DFT results

paraelectric LiNbO3 (space group R-3c) by HSE06 → volume 10.5 Å³/atom [experiment: volume 10.29 Å³/atom (diffraction)]
F$_6$PoZn (space group No. 148) by r2SCAN → volume 14.8 Å³/atom
Na$_2$O$_9$Si$_4$ (space group No. 2) by r2SCAN+rVV10 → volume 13.6 Å³/atom
Br$_2$CLa$_2$ (space group No. 166) by rev-vdW-DF2 → volume 28.0 Å³/atom
SrZnP2 (space group I-4m2) by r2SCAN+rVV10 → volume 20.9 Å³/atom
Nb12AlGe2Sb (space group Fm-3) by PBEsol → volume 17.1 Å³/atom
PTc (space group No. 187) by PBEsol → volume 13.8 Å³/atom
Na5PbSb (space group R3m) by r2SCAN → volume 27.4 Å³/atom
MgIrSn4 (space group P4/nbm) by r2SCAN → volume 21.9 Å³/atom
CsHTe·H$_2$O (space group No. 8) by r2SCAN → volume 23.9 Å³/atom
BiCs$_2$O$_6$Re (space group No. 156) by r2SCAN → volume 25.5 Å³/atom
KInMo2O8 (space group P-3m1), no spin by r2SCAN → volume 17.7 Å³/atom [experiment: KInMo2O8 (Pnma): volume 15.81 Å³/atom (diffraction)]
As$_2$Mn$_2$Zn (space group No. 10) by r2SCAN → volume 20.4 Å³/atom [experiment: As2Mn2Zn (P-3m1): volume 19.13 Å³/atom (diffraction)]
B$_2$BaBeO$_5$ (space group No. 5) by r2SCAN+rVV10 → volume 11.6 Å³/atom
F$_2$K$_2$S$_2$Ti (space group No. 12) by r2SCAN+rVV10 → volume 19.4 Å³/atom
Mg2Zr (space group P-3m1) by r2SCAN → volume 22.4 Å³/atom
Ba2SbI (space group R-3m) by r2SCAN+rVV10 → volume 45.2 Å³/atom
AuBi$_2$Cs$_2$Rh$_2$ (space group No. 139) by r2SCAN → volume 32.1 Å³/atom
BaF$_6$Mg$_2$ (space group No. 225) by r2SCAN+rVV10 → volume 13.8 Å³/atom
BrINbO (space group No. 5) by r2SCAN+rVV10 → volume 24.9 Å³/atom
BaRhSi (space group No. 62) by r2SCAN → volume 27.0 Å³/atom
AlPS$_4$ (space group No. 16) by optB86b-vdW → volume 24.9 Å³/atom [experiment: volume 23.99 Å³/atom (diffraction)]
La2Zn6Ge3 (space group P-62m) by r2SCAN → volume 19.2 Å³/atom [experiment: volume 19.41 Å³/atom (diffraction)]
NaPd3H2 (space group P4/mmm) by r2SCAN → volume 11.3 Å³/atom